Computed values

Formula  Space group  Case  experiment  Theory  Volume [Å³/atom]
dititanium nitride  R-3m  at 8 GPa  Ti2N (I41/amd) at ambient pressure: volume 12.58 Å³/atom (diffraction)  DFT-HSE06  11.8
Zn2Hg2BeSe5  I-4m2  +1.2% uniaxial strain along [100]  -  DFT-PBEsol  23.6
Ag2AlBS4  I-4  -  -  DFT-r2SCAN  18.6
SnLa2SrO6  R-3  -1.5% uniaxial strain along [11-20]  -  DFT-PBEsol  15.4
Ag4Ca2Ba2AsP3  Cm  -  -  DFT-PBEsol  22.8
ZnNiNa2O4  P2/m  -  -  HISS  9.9
SnZn2SiAs4  I-42m  +0.8% biaxial strain in the (001) plane  -  HISS  23.2
ZnCa3O4  Cmmm  -  -  PBEsol+U  12.5
MgHg5SSe5  Cm  -  -  DFT-r2SCAN  26.8
discandium carbide  P-3m1  -1% biaxial strain in the (0001) plane  -  DFT-PBEsol  17.2
PtV  P4/mmm  +2% uniaxial strain along [001]  unstrained PtV (P4/mmm): volume 14.08 Å³/atom (diffraction)  PET-OMat-S (machine-learned potential)  14.4
BaAs3  C2/m  -  -  DFT-PBEsol  26.6
ZrHfS2Te2  Cm  -1% biaxial strain in the (100) plane  -  HSE06+D3(BJ)  24.8
Ca2SrBaO2Te2  P3m1  +2.4% biaxial strain in the (0001) plane  -  DFT-r2SCAN  30.3
Cs5H3F2  C2/m  -1.2% biaxial strain in the (001) plane  -  DFT (LDA)  25.7
SnZn6Y2  P-3m1  -  -  PET-MAD-S 1.6 (machine-learned potential)  18.6
In2SnAu  Pm  -  -  DFT-r2SCAN  24.9
OsTi3  Immm  -  -  optB88-vdW  15.7
IrCu3  I4/mmm  -  -  TM  12.1
rhombohedral antimony  -  +0.5% biaxial strain in the (11-20) plane  unstrained Sb (R-3m): volume 30.20 Å³/atom (diffraction)  DFT-PBEsol  30.1
AuPdZr4  P4/mmm  -  -  PET-OMat-S (machine-learned potential)  20.7
YCsTe2  R3m  -  -  DFT-PBEsol  38.0
VZrTi2Ge2  P-4m2  -  -  DFT-r2SCAN  16.8
LaPtAs  I41md  -  -  MS-PBEl  22.5